Within PBEsol, BiInCdTe (#160) is found to have a lowest zone-center optical phonon frequency (negative if imaginary) of 24.32 cm⁻¹.
ordered Mg0.25Cd0.5Zn0.25O (#156) was studied in PET-MAD-S 1.6 (machine-learned potential), where its lowest zone-center optical phonon frequency (negative if imaginary) equals 37.85 cm⁻¹, its lattice thermal conductivity (κxx + κyy + κzz)/3 at room temperature equals 10.04 W/m·K, its basal-plane (⊥ c) lattice thermal conductivity at room temperature equals 12.38 W/m·K, its c-axis component of the lattice thermal conductivity tensor at room temperature equals 5.357 W/m·K and its lattice thermal conductivity (κxx + κyy + κzz)/3 at room temperature with one isotope per element equals 10.45 W/m·K.
Within rVV10, Sn3S4Se2 (#156) is found to have an average volume per atom of 25 Å^3/atom.
Within PET-MAD-S 1.6 (machine-learned potential), Ra3SrCa2Se3Te3 (Cm) is found to have a formation energy from the elements of -2.1 eV/atom.
Within r2SCAN, Mg4Ag3RbSb4 (#107) (remark: doubtful: the cell and its end members may not have kept one structure) is found to have an enthalpy of mixing ΔH_mix from the P4/nmm end members RbMgSb and AgMgSb of 73.78 meV/atom.
Within BEEF-vdW, K2TeI4 (I4/mmm) is found to have a θD from the mean sound velocity of 98.76 K.
Pt2CoCr (#123) was studied in MACE-MPA-0 (machine-learned potential) (remark: without LO-TO splitting), where its highest phonon wavenumber at q = 0 (without LO–TO splitting) equals 224 cm⁻¹.
Within r²SCAN+D4, ordered Mg0.2Cd0.8O (#82) (remark: without LO-TO splitting) is found to have a highest phonon wavenumber at q = 0 (without LO–TO splitting) of 527 cm⁻¹.
PbMgSe2 (#31) was studied in HSE06, where its formation energy from the elements equals -0.9 eV/atom.
Within PBEsol, BeInAlTeSe3 (P1) (at 6 GPa) is found to have an average volume per atom of 23 Å^3/atom.
AlSc2Y2N5 (#160) was studied in r2SCAN, where its average electron effective mass equals 0.27 m0.
β-Si3N4 (P63/m) (+1.5% biaxial strain in the (0001) plane) was studied in GFN1-xTB (tight binding), where its average volume per atom equals 12 Å^3/atom. Experimentally, unstrained Si3N4 (P63/m) has a volume of 10.39 Å³/atom (200 K, diffraction).
Within LAK, FeLaSr2O6 (#225) (remark: not the ground state) is found to have a max. atomic spin moment ms of 2.841 μ_B.
Within PBEsol, CuAg2Mo2 (#107) (+2.4% uniaxial strain parallel to [001]) (remark: without LO-TO splitting) is found to have a highest phonon wavenumber at q = 0 (without LO–TO splitting) of 219 cm⁻¹.
TiRh3 (Pm-3m) was studied in GAM, where its density of states within about 0.2 eV of the Fermi energy equals 1.021 states/eV per atom and its Fermi velocity averaged over the Fermi surface equals 3.657 10⁵ m/s.
Within LDA, Cd2Cs2SPo2 (#12) (+1% uniaxial strain parallel to [001]) is found to have a uniaxial stress (+ tensile, − compressive) of 0.140 GPa.
Within vdW-DF3-opt1, GaPtF6 (#12) (remark: doubtful: the average over energy may be far from the value at the Fermi level itself, and can even change the other way) is found to have a density of states within about 0.2 eV of the Fermi energy of 0.682 states/eV per atom.
AuAg2MnS4 (#121) ((001) biaxial strain, ε∥ = +1%, ε⊥ = 0) was studied in LDA, where its net magnetic moment μ equals 0.3 μB/atom.
Within MS1, PbBaF2Br2 (#99) is found to have an average volume per atom of 24 Å^3/atom.
Cd2HfO4 (C2/m) was studied in EV93, where its hole effective mass (harmonic mean over directions) equals 1.602 m0.
Within mBEEF, barium zincate (#63) is found to have an average volume per atom of 16 Å^3/atom. Experimentally, BaZnO2 (P3121) has a volume of 16.84 Å³/atom (diffraction).
Co4NiNb (#216) was studied in r²SCAN+rVV10, where its formation energy from the elements equals 0.0 eV/atom.
Within PET-OMat-S (machine-learned potential), Nb3MoRu2 (Cmmm) (remark: without LO-TO splitting) is found to have a highest phonon wavenumber at q = 0 (without LO–TO splitting) of 243 cm⁻¹.
antiperovskite SnCa3O (+0.75% (111) biaxial strain) was studied in r2SCAN, where its E_strained − E_unstrained equals 1.167 meV/atom and its half-trace of the in-plane stress tensor (compression negative) equals 1.096 GPa.
Zn5Sc (#216) was studied in PET-OMat-S (machine-learned potential), where its formation energy from the elements equals -0.1 eV/atom.
Within PBEsol, GaKGeBrCl5 (#1) is found to have a bulk modulus K of 15 GPa.
ordered Hg0.75Cd0.25Se (#160) was studied in vdW-DF3-opt1, where its formation energy from the elements equals -0.2 eV/atom.
Within PBEsol, SrCaAu2Ga2 (P-3m1) (-0.75% uniaxial strain along [1-100]) is found to have an average volume per atom of 22 Å^3/atom.
Ga2BaSe2Te2 (#66) was studied in HISS, where its transverse wave speed cT in a polycrystalline solid equals 1.760 km/s and its θD from the mean sound velocity equals 182.1 K.
Within r2SCAN, barium azide (#70) (in the unit cell of CaN6) (remark: without LO-TO splitting) is found to have a highest phonon wavenumber at q = 0 (without LO–TO splitting) of 2268 cm⁻¹.
ordered In0.5Al0.5S0.5Te0.5 (#6) (-1% (001) biaxial strain) was studied in PBEsol (remark: without LO-TO splitting), where its highest phonon wavenumber at q = 0 (without LO–TO splitting) equals 413 cm⁻¹.
Within TASK, Bi2MgTe4 (#166) is found to have an average electron effective mass of 0.21 m0.